Simulation summary

1. ZrRhNiCu (Pmmm), +4.5% uniaxial strain along [001]: HSE06 hybrid DFT electronic density of states near the Fermi level (within about 0.2 eV) 0.147 states/eV per atom, E_strain 14.71 meV/atom, axial stress under uniaxial loading (tensile positive) 7.101 GPa
2. AgB (P-3m1), on the lattice of PtB: DFT-LDA electronic density of states near the Fermi level (within about 0.2 eV) 0.389 states/eV per atom, average Fermi velocity 6.798 10⁵ m/s
3. A15 V3Pt (Pm-3n), +0.75% uniaxial strain along [110]: DFT (PBEsol) atomic volume 13.5 Å3/atom [experimental value: unstrained V3Pt (Pm-3n): volume 13.95 Å³/atom (diffraction)]
4. Hf2NbV5S12 (P1): r2SCAN-L (remark: doubtful: it includes the strain energy of another functional's geometry) alloy formation enthalpy from the R-3 parent compounds HfNb3S6 and HfV3S6 3.570 meV/atom
5. Al7P6Sb (R3m, No. 160): DFT (PBEsol) (remark: without LO-TO splitting) highest Γ-point phonon frequency 455 1/cm
6. Br3INV (P-1, No. 2): r2SCAN+D3(BJ) (remark: doubtful: it relaxed to a cell whose proportions differ from the given one's by over 8%) hole conductivity effective mass (directional harmonic mean) 1.464 m0, polycrystalline shear modulus in the Voigt-Reuss-Hill approximation 6.47 GPa, isotropic Young's modulus in the Voigt–Reuss–Hill (VRH) scheme 16.75 GPa, Poisson's ratio (Hill) 0.294
7. L12 Ir3Sc: HSEsol atomic volume 14.6 Å3/atom
8. AgBaCuS3SeSn (P1, No. 1): AM05 hole conductivity effective mass (directional harmonic mean) 0.726 m0
9. InPd3 (Pm-3m, No. 221), uniaxial [001] strain of +1%: HSE06 hybrid DFT computed bandgap energy 0.00 eV
10. O6SiTi2 (P-31m, No. 162): HSE06 hybrid DFT computed bandgap energy 2.79 eV
11. Rh5Cu (P4/mmm): r2SCAN meta-GGA resistivity ρ at 300 K 9.2 uOhm cm
12. Al2NP (P-4m2), -2.4% uniaxial strain along [100], other dimensions held: HSE06 hybrid DFT computed bandgap energy 0.00 eV